Calculated properties

Task: estimate the PET-MAD-S 1.6 (machine-learned potential) result for ZrGeSi4N8 [R3m, #160].
Answer: elastic constant C44 172.5 GPa

Task: estimate the PET-OMAD-S (machine-learned potential) result for Y2Sc2InN5 [I4/mmm].
Answer: elastic constant C44 122.1 GPa, Poisson's ratio (Hill average) 0.218, longitudinal speed of sound in a polycrystal 7.575 km/s, transverse speed of sound in a polycrystal 4.550 km/s and elastic Debye temperature 640.9 K

Q: What does SevenNet-l3i5 (machine-learned potential) give for Cr3NiAs4 [P-3m1, #164]?
A: The elastic constant C44 is 64.44 GPa, the Poisson's ratio (Hill average) is 0.322, the longitudinal speed of sound in a polycrystal is 4.970 km/s, the transverse speed of sound in a polycrystal is 2.546 km/s and the elastic Debye temperature is 338.2 K.

Q: What does MACE-MPA-0 (machine-learned potential) give for GaBNAs [P3m1, #156]?
A: The elastic constant C44 is 39.76 GPa.

Q: What does SevenNet-l3i5+D3(BJ) (machine-learned potential) give for MgCdZn3O5 [R3m]?
A: The elastic constant C44 is 23.25 GPa.

Task: estimate the DFT-PBE result for Ag [Fm-3m].
Answer: elastic constant C44 41.25 GPa
Measurements on it find a C44 of 46 GPa (fcc, single crystal).

Task: estimate the PET-MAD-S 1.6 (machine-learned potential) result for W2BSi [P-6m2, #187] (on the lattice of W2CSi).
Answer: elastic constant C44 223.9 GPa, Poisson's ratio (Hill average) 0.274, longitudinal speed of sound in a polycrystal 5.989 km/s, transverse speed of sound in a polycrystal 3.340 km/s and elastic Debye temperature 477.1 K

Task: estimate the PET-OMAD-S (machine-learned potential) result for TaMoN2 [P-3m1, #164].
Answer: elastic constant C44 261.0 GPa

Q: What does DFT (LDA) give for Li6MgCl8 [Fm-3m, #225]?
A: The elastic constant C44 is 24.32 GPa, the Poisson's ratio (Hill average) is 0.234, the longitudinal speed of sound in a polycrystal is 5.405 km/s, the transverse speed of sound in a polycrystal is 3.187 km/s and the elastic Debye temperature is 412.1 K.

Q: What does MACE-MPA-0 (machine-learned potential) give for WZ indium phosphide?
A: The elastic constant C44 is 26.49 GPa.

Q: What does PET-MAD-S 1.6 (machine-learned potential) give for CsGaF4 [I-4m2, #119]?
A: The elastic constant C44 is 10.99 GPa.

Task: estimate the MACE-MPA-0 (machine-learned potential) result for YAlO3 (yttrium orthoaluminate) [R32, #155].
Answer: elastic constant C44 68.87 GPa, Poisson's ratio (Hill average) 0.311, longitudinal speed of sound in a polycrystal 7.678 km/s, transverse speed of sound in a polycrystal 4.024 km/s and elastic Debye temperature 589.9 K
In experiments on YAlO3 (Pnma), the longitudinal speed of sound is 8.13 km/s (at room temperature, from the elastic moduli and density). In experiments on YAlO3 (perovskite structure, Pnma), the transverse speed of sound is 4.57 km/s (polycrystal).